Formula & Space group & System & Method & Remark & Result & measured \\
\hline
monoclinic wolframite-type CuWO4 & P2/c & +2% biaxial strain in the (010) plane & r²SCAN & not the ground state & V/N 11 Å3/atom & unstrained CuWO4 (P-1): volume = 11.10 Å³/atom (diffraction) \\
rhombohedral Ga$_2$AlBAs$_4$ & #160 & - & TASK & - & theoretical bandgap energy 0.6 eV & - \\
rocksalt CaO & #225 & ε$_{biax}$ = +1% in the (110) plane & BLYP+D3 & - & V/N 14 Å3/atom & unstrained CaO (Fm-3m): volume = 13.94 Å³/atom (298 K, diffraction) \\
Cd3Zn4Se7 & R3m & -1% biaxial strain in the (0001) plane & HSE06 & - & out-of-plane strain normal to (0001) 0.696 % & - \\
SnTe & P63/mmc & - & LDA & - & V/N 38 Å3/atom & SnTe (Fm-3m): volume = 31.55 Å³/atom (diffraction) \\
CaTi2Ir2 & I4/mmm & at 7.5 GPa & SevenNet-l3i5 (machine-learned potential) & without LO-TO splitting & top zone-centre optical mode 259 cm^-1 & - \\
orthorhombic LiSiNO & #59 & at the lattice parameters of LiTiNO & HSE06 & - & theoretical bandgap energy 4.2 eV & - \\
tetragonal ordered AlAs$_{0.5}$Sb$_{0.5}$ & #122 & - & PBEsol & - & hole effective mass m$_h$* harmonically averaged over directions 0.230 m_e; G$_{Hill}$ 33.40 GPa; polycrystalline Young's modulus (Hill) 84.99 GPa; C11 92.88 GPa; C12 46.77 GPa & - \\
tetragonal Sr$_4$Ag$_2$N (strontium silver nitride) & #139 & - & HSE06 & doubtful: it includes the strain energy of another functional's geometry & formation energy -0.3 eV per atom & - \\
trigonal Zr$_3$S$_4$Te$_2$ & #156 & ε$_{biax}$ = -1% in the (0001) plane & HSE06+D3(BJ) & - & DOS near E$_F$ (about ±0.2 eV) 0.183 states/eV per atom; strain energy per atom 2.018 meV per atom; average in-plane stress (tensile positive) -1.492 GPa & - \\
tetragonal AgZn$_2$AlS$_4$ (silver zinc aluminum sulfide) & #121 & - & LMBJ & doubtful & hole effective mass m$_h$* harmonically averaged over directions 2.474 m_e & - \\
ZrTiNi6 & Cmmm & - & SevenNet-0 (machine-learned potential) & - & V/N 13 Å3/atom & - \\
trigonal In$_6$N$_3$PAs$_2$ & #157 & pressure: 8 GPa & HSE06 & - & theoretical bandgap energy 0.0 eV & - \\
Zr5C2N3 & P-6m2 & - & PBEsol & - & phonon-limited basal-plane resistivity at 300 K 81.54 μΩ cm; phonon contribution to the c-axis resistivity at 300 K 44.80 μΩ cm; EPC constant λ 0.811; mean free path of electrons at 300 K 2.615 nm & - \\
hexagonal intermetallic ScRh$_3$ & #194 & - & PBEsol & - & formation energy -0.6 eV per atom & ScRh3 (Pm-3m): formation enthalpy = -206.8 kJ/mol (powder, direct synthesis calorimetry) \\
MoTa3 & Immm & at 8 GPa & r²SCAN & without LO-TO splitting & top zone-centre optical mode 227 cm^-1 & - \\
SnC7 & P-43m & - & AM05+SOC & - & formation energy 1.3 eV per atom & - \\
monoclinic HfPt$_3$S$_3$Se$_5$ & #6 & - & r²SCANh & - & theoretical minimum direct band gap 1.172 eV & - \\
rhombohedral SnSiC$_3$ & #166 & at the lattice parameters of GeSiC$_3$ & rVV10 & - & DOS near E$_F$ (about ±0.2 eV) 0.120 states/eV per atom & - \\
cubic W & #229 & - & optB86b-vdW & - & DOS near E$_F$ (about ±0.2 eV) 0.460 states/eV per atom; mean magnitude of the group velocity on the Fermi surface 8.199 10⁵ m/s; directionally averaged bare plasma frequency 7.723 eV; ⟨ρλ⟩ (orientational average) 8.115 10⁻¹⁶ Ω m² & plasma energy = 6.2 eV (295 K, Drude fit); W (Im-3m): product of resistivity and mean free path = 10.1 10⁻¹⁶ Ω m² (film, by Fuchs' model, Fuchs-Sondheimer fit of resistivity against thickness) \\
tetragonal intermetallic ZrTi$_2$W & #123 & - & vdW-DF-cx & - & V/N 18 Å3/atom & - \\
monoclinic Au$_5$Ge (gold germanide) & #12 & - & BLYP & doubtful: it relaxed to a cell whose proportions differ from the given one's by over 8% & DOS near E$_F$ (about ±0.2 eV) 0.325 states/eV per atom & - \\
trigonal Li$_2$GaO$_2$F & #164 & at the lattice parameters of Li$_2$AlO$_2$F & HSE06 & - & theoretical minimum direct band gap 7.092 eV & - \\
rhombohedral Ca$_3$Zn$_3$BiP$_2$H$_3$ & #146 & - & PET-OMat-S (machine-learned potential) & - & V/N 18 Å3/atom & - \\
tetragonal LaMnFeSi$_2$ (lanthanum manganese iron silicide) & #119 & - & optB86b-vdW & doubtful: it includes the strain energy of another functional's geometry & formation energy -0.5 eV per atom & - \\
D022 VAl$_3$ & - & - & r²SCAN+SOC & - & DOS near E$_F$ (about ±0.2 eV) 0.209 states/eV per atom & - \\
LaZn3Si & I4mm & - & WC & - & V/N 18 Å3/atom & - \\
NiCuZnAl & Cmm2 & - & PBEsol & - & theoretical bandgap energy 0.0 eV & - \\
Al2Te3 & Cc & at 0.5 GPa & HSE06 & - & theoretical bandgap energy 2.2 eV & Al2Te3 (phase not stated) at ambient pressure: band gap = 2.5 eV \\
rhombohedral intermetallic Ru$_2$CoAl$_4$ & #166 & ε_[11$\bar{2}$0] = +1%, uniaxial & HSE06 & - & V/N 14 Å3/atom & - \\
cubic Fr$_2$LuAgBr$_6$ (francium lutetium silver bromide) & #225 & ε_[110] = -1.5%, uniaxial & PET-MAD-S 1.6 (machine-learned potential) & - & V/N 35 Å3/atom & - \\
CClF3 & Cmc21 & at 6 GPa & r²SCAN+D3(BJ)-ATM & - & V/N 12 Å3/atom & - \\